According to HSE06@PBE, Be2Na2O3 (P21/c, No. 14) (applied [001]–[010] shear of +3.38%) has a calculated energy gap of 6.2 eV.
At the PBEsol level, PbTe (Fm-3m) (at 4 GPa) shows a calculated energy gap of 0.5 eV. When PbTe (Fm-3m) at ambient pressure is measured, the band gap is 0.3 eV (approximate).
At the PW91 level, Si2CN4 (Aea2, No. 41) ((001) in-plane biaxial strain of -2.4%) shows a calculated energy gap of 4.1 eV.
At the AM05 level, MoWHf2N4 (C2/m, No. 12) (pressure: 3 GPa) shows a calculated energy gap of 0.0 eV.
At the SCAN level, MgFe2O4 (I41/amd) (-2.4% uniaxial strain along [100]) shows a calculated energy gap of 0.7 eV.
According to HSE06, LiS (P63/mmc) has a calculated energy gap of 2.1 eV.
At the PBE level, Cu7Co2Fe3 (P-4m2, No. 115) shows a calculated energy gap of 0.0 eV.
According to HSEsol, W2PtSe2Te4 (P3m1) has a calculated energy gap of 0.0 eV.
According to GW (G0W0@PBE), WZ AlAs (uniaxial strain ε = -1.2% along [11-20]) has a calculated energy gap of 2.2 eV. Measurements on unstrained AlAs (zincblende, F-43m) find a band gap of 2.13 eV (300 K).
According to rSCAN, argutite (GeO2) (uniaxial strain ε = -2.4% along [001]) has a calculated energy gap of 2.7 eV. As measured, unstrained GeO2 (rutile, P42/mnm) has an optical gap of 5.35 eV (direct-allowed transition).
According to PBEsol, RuCu2Al6 (I4/mmm) (+3% biaxial strain in the (001) plane, other dimensions held) has a calculated energy gap of 0.0 eV.
According to WC, YScAlN3 (P21) has a calculated energy gap of 2.1 eV.
According to r2SCAN+rVV10, WSnTe4 (P3m1, No. 156) has a calculated energy gap of 0.0 eV.
According to LDA, L10 PdMn (remark: not the ground state) has a calculated energy gap of 0.0 eV.
According to HSE06@PBE, Zn4S3Se (P3m1, No. 156) has a calculated energy gap of 2.7 eV.
At the HSE06 level, an atomically thin sheet of GaSBr shows a calculated energy gap of 2.4 eV.
According to PBEsol, Hf3SiNb2N6 (P-3m1, No. 164) (uniaxial strain ε = +1.5% along [11-20]) has a calculated energy gap of 0.0 eV.
At the PBE level, cubic Li2S ((110) in-plane biaxial strain of +1.2%) shows a calculated energy gap of 3.3 eV.
According to LAK, In2Cu (C2/m, No. 12) has a calculated energy gap of 0.0 eV.
At the PBE0 level, Nb4Ag2O11 (C2/m, No. 12) shows a calculated energy gap of 3.8 eV. As measured, Nb4Ag2O11 (R3c) has a band gap of 3.1 eV.
According to PBE0@PBE, ZnMg2CdS3Se (Cm, No. 8) has a calculated energy gap of 3.7 eV.
According to PBE, TiBaGe (P4/nmm, No. 129) ((001) in-plane biaxial strain of -1.6%) has a calculated energy gap of 0.0 eV.
According to PBE+D3(BJ), MoSTe (P3m1, No. 156) ((0001) in-plane biaxial strain of +0.8%) has a calculated energy gap of 0.0 eV.
At the PBE level, CuGaAsCl (I212121) shows a calculated energy gap of 0.2 eV.
At the LDA level, Pb2W (P6222, No. 180) shows a calculated energy gap of 0.0 eV.
At the HSEsol level, VMoP2I2 (P-6m2, No. 187) shows a calculated energy gap of 0.0 eV.
According to PBEsol, GeSi5C6 (P3m1, No. 156) has a calculated energy gap of 1.6 eV.
At the HSEsol level, BaTiO3 (Amm2) shows a calculated energy gap of 3.5 eV. As measured, BaTiO3 (tetragonal, P4mm) has a band gap of 3.3 eV.
At the mBJ level, YScInN3 (Cm) shows a calculated energy gap of 1.9 eV.
According to PBE, GeSnBr2I2 (R3m, No. 160) (uniaxial strain ε = +2.4% along [1-100]) has a calculated energy gap of 1.8 eV.
At the HSE06@PBE level, Zn3HgS4 (Pm, No. 6) ((010) in-plane biaxial strain of +2%) shows a calculated energy gap of 1.9 eV.
At the r2SCAN level, HfSrO3 (P4/mbm, No. 127) (+1.5% strain along [110], no Poisson relaxation) shows a calculated energy gap of 4.2 eV. When unstrained HfSrO3 (cubic perovskite, Pm-3m) is measured, the band gap is 6.1 eV.